{"compound": "orthorhombic CuLiSe3Th", "space_group": "Cmcm", "system": "element: Li", "method": "PET-MAD, harmonic (on a structure that the potential relaxed and DFT didn't)", "MLIP-predicted lowest ω_opt(Γ) (< 0 if imaginary) [cm^-1]": -35, "ω_max(Γ) (MLIP, no LO-TO splitting) [cm^-1]": 371, "lowest phonon frequency at cell-doubling wavevectors from a machine-learning potential (negative if imaginary) [cm^-1]": -35, "most negative phonon frequency (MLIP, 0 if no imaginary modes) [cm^-1]": -35, "maximum phonon frequency (machine-learning potential) [cm^-1]": 413}
{"compound": "monoclinic AuLaS2", "space_group": "P21/c", "method": "r²SCAN", "net spin moment [μB/atom]": 0.00}
{"compound": "Tc5SiB2", "space_group": "I4/mcm", "method": "r²SCAN", "ρ [g/cm^3]": 9.48, "decomposition energy (negative if stable) [meV atom⁻¹]": 55, "energy of cohesion [eV atom⁻¹]": 6.39, "electronic DOS g(E_F) [per eV per atom]": 0.94}
{"compound": "tetragonal AgBF5", "space_group": "P4/n", "measured": "volume = 12.86 Å³/atom (diffraction)", "method": "GGA-PBE", "volume per atom [Å^3/atom]": 13.8}
{"compound": "monoclinic CaFeO5P", "space_group": "C2/c", "method": "HSE", "E_f [eV atom⁻¹]": -2.51}
{"compound": "Mg2AlTaN4", "space_group": "P2/c", "method": "r²SCAN", "ρ [g/cm^3]": 6.57, "decomposition energy (negative if stable) [meV atom⁻¹]": 83, "energy of cohesion [eV atom⁻¹]": 5.58}
{"compound": "rhombohedral AgAsF6", "space_group": "R-3m", "method": "r²SCAN", "E_f [eV atom⁻¹]": -2.07}
{"compound": "monoclinic BaK2O2", "space_group": "Cc", "method": "HSE", "E_f [eV atom⁻¹]": -1.58}